Computed values

- YZrPt4 in F-43m, at 15 GPa: optB86b-vdW volume per atom 17 Å^3/atom
- HfSi in Cmmm, started as Cmmm: DFT-LDA mean density of states in a window of roughly ±0.4 eV centred on E_F 0.521 states/eV per atom
- Na5LiS6 in Amm2, -2.25% biaxial strain in the (001) plane: DFT-LDA m_h* (harmonic average over directions) 0.892 m0
- Al3O6Y in C2/m: GGA-PBE unit cell dimension a 10.78 Å, unit-cell parameter b 3.286 Å, c-axis length 6.934 Å, mass density 3.781 g/cm³, mean distance to the closest neighbouring atom 1.845 Å, conventional-cell β 108.1 °
- O4SiTe in Cmmm, using the GeTeO4 cell parameters: SevenNet-l3i5 (machine-learned potential) (remark: without LO-TO splitting) top zone-centre optical mode 653 1/cm
- NbO5W in Amm2: GGA-PBE mean density of states in a window of roughly ±0.2 eV centred on E_F 0.447 states/eV per atom
- LuNi2B2C in I4/mmm, +1% biaxial strain in the (110) plane, other dimensions held: PET-OMat-S (machine-learned potential) energy relative to the unstrained structure 2.894 meV per atom, average in-plane stress (tensile positive) 4.324 GPa
- Al6Cu5Pt in Pmmm: r²SCAN (remark: doubtful: the k-mesh, or the interpolation on it, may be too coarse) unit cell dimension a 3.158 Å, unit-cell parameter b 5.960 Å, c-axis length 8.428 Å
- Al2LiNi in Fm-3m, at 8 GPa: MACE-MPA-0 (machine-learned potential) volume per atom 12 Å^3/atom
- CdInSeTe in P4/mmm, +3% axial strain in the [110] direction: PBE+D4 mean density of states in a window of roughly ±0.2 eV centred on E_F 0.236 states/eV per atom, average electron speed at the Fermi level 10.91 10⁵ m/s, energy relative to the unstrained structure 6.577 meV per atom, stress along the uniaxial loading direction (positive for tension) 2.492 GPa
- ordered GaSe0.5S0.5 in R3m, shear strain of +3.38% between the [1-100] and [0001] directions: PBE+D3(BJ) (remark: doubtful) static dielectric constant 10
- ordered MgS0.25Se0.75 in Pm: GGA-PBEsol volume per atom 25 Å^3/atom
- Be3Mn in Pm-3m: r²SCAN total magnetic moment per atom 0.3 Bohr magnetons per atom
- β-N4Si3 in P63/m, (0001)-plane biaxial strain: +1.5%: HSE06@PBE calculated lowest direct bandgap 5.990 eV [measured: unstrained N4Si3 (cubic spinel, Fd-3m): band gap 4.8 eV (powder, soft X-ray absorption and emission spectroscopy)]
- MgS2SeZn2 in P3m1, (0001)-plane biaxial strain: -3%: revPBE volume per atom 22 Å^3/atom
- Mn2P2S3Te3, 2D slab, +1% equibiaxial in-plane strain: GGA-PBEsol total magnetic moment per atom 0.9 Bohr magnetons per atom